Computed values

LaAg2F6 (C2/m); r²SCAN; site moments (Ag) 0.32 μB
intermetallic RhCuIn₂ (P4/mmm); r²SCAN; field gradient Vzz (In) -7.03 ×10²¹ V/m²; field gradient's asymmetry (In) 0.75; quadrupole coupling size (In) 131 MHz; highest NQR line (In) 20.9 MHz
K₂Ni(CO₃)₂·4H₂O (P2₁/c); r2SCAN+U+rVV10 shifted to the HSE06 gap; onset of direct absorption at 1 per μm 6.24 eV; calculated onset above band gap 0.42 eV; onset of direct absorption at 10 per μm 6.31 eV; direct absorption at 589 nm 0.00 per μm; efficiency of an ideal solar cell 0.5 μm thick by direct absorption 0.0 %
intermetallic WMoCr (P3m1); r²SCAN; permittivity at 633 nm (ε1) 4.8; permittivity at 633 nm (ε2) 31
copper gold antimonide (Cu₄AuSb) (F4̄3m); r²SCAN; elastic constant (C11) 173 GPa; elastic constant (C12) 110 GPa; elastic constant (C44) 47.1 GPa
Na₅Eu₄Si₄O₁₆F (I4̄); r2SCAN shifted to the HSE06 gap; onset of direct absorption at 1 per μm 3.52 eV; calculated onset above band gap 0.01 eV; onset of direct absorption at 10 per μm 3.59 eV; direct absorption at 589 nm 0.00 per μm; efficiency of an ideal solar cell 0.5 μm thick by direct absorption 1.2 %
LiSbSiO₅ (C2/c); r²SCAN; mean Bader charge (Li) 0.91 e; mean Bader charge (Sb) 3.23 e; mean Bader charge (Si) 3.33 e; mean Bader charge (O) -1.49 e
KTlGe₂Cl₆ (C2/c); r2SCAN+rVV10; mean Bader basin volume (K) 20.6 Å³; mean Bader basin volume (Tl) 33.8 Å³; mean Bader basin volume (Ge) 22.7 Å³; mean Bader basin volume (Cl) 31.1 Å³
intermetallic HfZrRh (Cmcm); r²SCAN; resistivity times mean free path along worst axis 18.5 ×10⁻¹⁶ Ω m²
Cu4In3AlSe8 (P1); HSE; calculated band gap 1.08 eV; vs expt.: CuIn0.75Al0.25Se2 (alloy, I-42d): band gap = 1.2 eV (film, optical transmission)
intermetallic Ti₂Ga₃ (P4/m); r²SCAN; mean Bader basin volume (Ti) 11.7 Å³; mean Bader basin volume (Ga) 18.0 Å³
strontium iridium gold nitride (Sr₂IrAuN) (P4/mmm); r²SCAN; states at the Fermi level per eV per atom of its element (Sr 4d) 0.44; states at the Fermi level per eV per atom of its element (Ir 5d) 0.35; states at the Fermi level per eV per atom of its element (Au 5d) 0.031; states at the Fermi level per eV per atom of its element (N 2p) 0.18
ThWO₄(TeO₃) (P2₁/c); r²SCAN; electron mass (along b) 1.7 m_e; electron mass (at 15° from the normal to the bc plane) 2.0 m_e; electron mass (at 15° from c) 4.1 m_e
intermetallic Fe₂Ni₅Ga (Fmmm); r²SCAN; shear modulus 83.9 GPa; Young's modulus 220 GPa; Poisson ratio 0.31; density 8.82 g/cm³; hydrostatic bulk modulus 196 GPa; universal anisotropy index 1.2
Mn₂FeGeN (P4/mmm); r²SCAN; magnetisation 0.51 T; spin polarisation at Fermi level -6 %
K₄W₂O₆S₂·3H₂O (C2/c); r²SCAN; electrons per atom (filled shells, H 1s) 0.4; band centre from the valence band top (filled shells, H 1s) -6.64 eV; electrons per atom (filled shells, S 3p) 4.8; band centre from the valence band top (filled shells, S 3p) -0.68 eV
cerium magnesium titanium oxide (Ce₄MgTi₃O₁₂) (P1̄); r2SCAN+U; mean Bader charge (Ce) 2.12 e; mean Bader charge (Mg) 1.75 e; mean Bader charge (Ti) 2.15 e; mean Bader charge (O) -1.39 e
Y5Cu4Au (P4/mmm); r²SCAN; mean Bader basin volume (Y) 16.5 Å³; mean Bader basin volume (Cu) 25.0 Å³; mean Bader basin volume (Au) 29.9 Å³
Sr₂SeS (P4/nmm); r2SCAN+rVV10; field gradient Vzz (Se) 1.16 ×10²¹ V/m²; field gradient's asymmetry (Se) 0.00; field gradient Vzz (S) -0.63 ×10²¹ V/m²; field gradient's asymmetry (S) 0.00; quadrupole coupling size (S) 1.06 MHz; highest NQR line (S) 0.532 MHz
C₉H₁₂Cl₂N₄ (P1̄); r2SCAN+rVV10; electron density of states mass 9.9 m_e; effective density of conduction states at 300 K 7.8e+20 per cm³; distance to the next conduction band 0.14 eV; hole mass 5.1 m_e; hole density of states mass 8.6 m_e; effective density of valence states at 300 K 6.3e+20 per cm³
Ba2TmNbO6 (Fm-3m); r²SCAN; elastic constant (C11) 309 GPa; elastic constant (C12) 78.6 GPa; elastic constant (C44) 81.1 GPa
Zr4AuGaC2 (P-6m2); r²SCAN; states at the Fermi level 0.63 per eV per atom
MoSi2-type FeAl2 (I4/mmm); r²SCAN; formation energy -0.26 eV per atom; vs expt.: FeAl2 (P-1): formation enthalpy = -81.59 kJ/mol (298 K)
Ca₂TeI₂ (R3̄m); r2SCAN+rVV10; electron effective mass 0.72 electron masses